DFT results

- Li2MnCl4 (Cmmm): r2SCAN+rVV10 magnetic moment per atom 0.71 μ_B/atom
- SnNiPF (P4/mmm): PBE magnetic moment per atom 0.19 μ_B/atom
- Co2FeCd (P4/mmm): PBE magnetic moment per atom 1.35 μ_B/atom
- pyrophanite (MnTiO3) (R-3): HSEsol (remark: not the ground state) magnetic moment per atom 1.00 μ_B/atom
- FeNi (#221): PBE magnetic moment per atom 1.73 μ_B/atom; vs experimental value: Fe0.5Ni0.5 (alloy, Fm-3m): saturation moment per atom = 1.69 μB (experimental value quoted from Swartzendruber et al.)
- ReMo2HfS8 (#156), -4.5% uniaxial strain parallel to [0001]: LDA magnetic moment per atom 0.00 μ_B/atom
- MnI2 (C2/m), +0.8% uniaxial strain along [010]: SCAN magnetic moment per atom 0.00 μ_B/atom
- Ni3Fe3Si2 (#47), -1% equibiaxial strain in (100): PBEsol magnetic moment per atom 0.81 μ_B/atom
- ZnCoTe2 (#156), +1.5% equibiaxial strain in (11-20): PBE magnetic moment per atom 0.52 μ_B/atom
- Ni3FeSi2O8 (#26): PBE+U magnetic moment per atom 0.00 μ_B/atom
- La2ScFeO6 (R-3), at 10 GPa: mBJ magnetic moment per atom 0.10 μ_B/atom
- NiO, 2D sheet: PBEsol magnetic moment per atom 0.51 μ_B/atom